Computed values

Calculations on La₅Al intermetallic (Cmmm, #65) with DFT-PBEsol yield a mean atomic volume of 30.4 Å³ per atom.
Calculations on Mn3Ni2 (P4/mmm) with PET-OMat-S (machine-learned potential) (remark: doubtful: it relaxed to a cell whose proportions differ from the given one's by over 8%) yield a bulk modulus B of 124 GPa.
With DFT-PBEsol, we obtain for FeAsSiO (P4mm) (remark: not the ground state; without LO-TO splitting) a highest Γ-point phonon frequency of 475 cm-1.
Calculations on Ti3ReNi2 (P4/mmm) with PET-OMat-S (machine-learned potential) (remark: without LO-TO splitting) yield a highest Γ-point phonon frequency of 316 cm-1.
With PET-MAD-S 1.6 (machine-learned potential), we obtain for strontium zinc fluoride (SrZn₂F₆) (P-31m, #162) (+2% uniaxial strain along [1-100]) an energy relative to the unstrained structure of 1.045 meV/atom and a tension-positive uniaxial stress of 1.173 GPa.
With DFT-r2SCAN, we obtain for barium cadmium gold germanide (Ba₂Cd₃AuGe₄) (C222, #21) a density of electronic states g(E) within roughly 0.2 eV on either side of the Fermi level of 0.190 states/eV per atom.
In experiments on unstrained CdO (Fm-3m), the volume is 12.94 Å³/atom (diffraction). With B3LYP+SOC, we obtain for cadmium oxide (CdO) (R3m, #160) (+1% uniaxial strain along [0001]) a mean atomic volume of 16.9 Å³ per atom.
Calculations on Ta2W2Co (I4/mmm) with PET-OMat-S (machine-learned potential) (remark: not the ground state; without LO-TO splitting) yield a highest Γ-point phonon frequency of 202 cm-1.
With GAM, we obtain for hafnium ruthenium germanide (HfRu₂Ge) (P4/mmm, #123) a mean atomic volume of 15.1 Å³ per atom.
Calculations on MgZr₂Sn intermetallic (P4/mmm, #123) with PET-MAD-S 1.6 (machine-learned potential) yield a bulk modulus B of 86 GPa.
With rVV10, we obtain for hafnium niobium sulfide (Hf₃NbS₈) (P-3m1, #164) a lowest zone-center optical phonon frequency (negative if imaginary) of 60.75 cm-1.
Calculations on In2Al4P3As3 (P3m1) (-1% biaxial strain in the (0001) plane) with DFT-HSE06 yield a calculated direct band gap of 1.708 eV, an energy relative to the unstrained structure of 2.435 meV/atom and a mean in-plane normal stress in the tension-positive convention of -1.690 GPa.
With MS-PBEl, we obtain for C5 Nb2 Si2 Ti1 (P3m1, #156) a density of electronic states g(E) within roughly 0.2 eV on either side of the Fermi level of 0.366 states/eV per atom.
With DFT-HSE06, we obtain for copper cadmium indium sulfide (CuCdInS₃) (Cm, #8) a mean atomic volume of 22.8 Å³ per atom.
Calculations on Cl1 Cs1 I2 (R-3m, #166) with PET-OMat-S (machine-learned potential) yield a mean atomic volume of 48.5 Å³ per atom.
Calculations on Pt1 S2 Se1 Sn1 Te1 (C2/m, #12) (-2.4% uniaxial strain along [010]) with HSE06+D3(BJ) yield a calculated bandgap of 1.12 eV.
With PET-OMat-S (machine-learned potential), we obtain for Cu₂Al₃ intermetallic (P-3m1, #164) (+3.6% shear strain between [11-20] and [0001]) (remark: without LO-TO splitting) a highest Γ-point phonon frequency of 347 cm-1.
With WC, we obtain for strontium lead fluoride (SrPbF₆) (Fm-3m, #225) a me* of 0.94 m_e.
Calculations on rubidium gold copper selenide (Rb₂AuCuSe₂) (C2/m, #12) (-2% uniaxial strain along [001]) with DFT-PBEsol yield an energy relative to the unstrained structure of 1.905 meV/atom and a tension-positive uniaxial stress of -0.944 GPa.
Calculations on scandium cobalt iron germanide (ScCoFeGe₂) (F222, #22) with AM05 yield a density of electronic states g(E) within roughly 0.4 eV on either side of the Fermi level of 0.774 states/eV per atom.
Calculations on beryllium zinc selenide (Be₃ZnSe₄) (P-43m, #215) (at 2.5 GPa) with DFT-HSE06 yield a lowest zone-center optical phonon frequency (negative if imaginary) of 105.4 cm-1.
Calculations on CdHg3Te4 (I-42m) with CHGNet 0.3.0 (machine-learned potential) yield a mean atomic volume of 36.9 Å³ per atom.
Calculations on Pt₃Al intermetallic (Pm-3m, #221) (-0.8% biaxial strain in the (110) plane) with r2SCAN-L yield a mean atomic volume of 14.9 Å³ per atom.
Calculations on Mo3Ru2Ni (P-6m2) with HSEsol yield a density of electronic states g(E) within roughly 0.2 eV on either side of the Fermi level of 0.555 states/eV per atom, a Hill shear modulus of 115.6 GPa, an E_VRH of 308.1 GPa, an elastic constant C11 of 455.8 GPa, an elastic constant C12 of 270.7 GPa and an elastic constant C13 of 194.8 GPa.
Calculations on Sc₂Co₃PtAg₂ intermetallic (Fmmm, #69) with DFT-PBEsol yield a bulk modulus B of 156 GPa.
With CHGNet 0.3.0 (machine-learned potential), we obtain for delta′-NbN (P63/mmc) (-1.5% uniaxial strain along [1-100]) (remark: without LO-TO splitting) a highest Γ-point phonon frequency of 380 cm-1.
Calculations on Mg2Si2PSbAs2 (C2) (+1.5% biaxial strain in the (001) plane) with DFT-r2SCAN (remark: without LO-TO splitting) yield a highest Γ-point phonon frequency of 434 cm-1.
Calculations on CaTi₂Pt₂ intermetallic (I4/mmm, #139) (on the lattice of CaZr2Pt2) with PBEsol+DMFT yield a long-time d-shell moment in the paramagnet (maximum over sites) of 0.176 Bohr magnetons, a largest equal-time local magnetic moment of any d shell of 1.655 Bohr magnetons and a quasiparticle mass enhancement of 1.173.
Calculations on Cl1 Sb1 Sr2 (R-3m, #166) (on the lattice of Sr2AsCl) with DFT-PBEsol (remark: doubtful) yield a mean clamped-ion dielectric constant of 9.184 and a n∞ (orientational average) of 3.030.
With DFT-HSE06, we obtain for HfTaSi (P4/nmm) (remark: without LO-TO splitting) a highest Γ-point phonon frequency of 370 cm-1.
With DFT-PBEsol, we obtain for YFeAl₂ intermetallic (Cmcm, #63) a longitudinal wave velocity of the polycrystalline aggregate of 5.467 km s⁻¹, an isotropic aggregate VS of 2.916 km s⁻¹ and a θD from the mean sound velocity of 374.2 K.
As measured, AuSn4 (Ccce) has a = 6.547, b = 11.757, c = 6.496 Å (X-ray diffraction, on the paper's own axes). As measured, unstrained AuSn4 (η, PtSn4 type, Aea2) has a density of 9.2 g/cm³. Calculations on η-AuSn₄ (Ccce, #68) (+1.6% biaxial strain in the (010) plane) with DFT-r2SCAN yield a lattice parameter a of 6.594 Å, a lattice constant b of 11.78 Å, a length of lattice vector c of 6.638 Å, a theoretical density of 8.654 g/cm3, an average distance from each atom to its closest neighbor of 2.906 Å and a minimum distance from Sn to its nearest neighbors of 2.906 Å.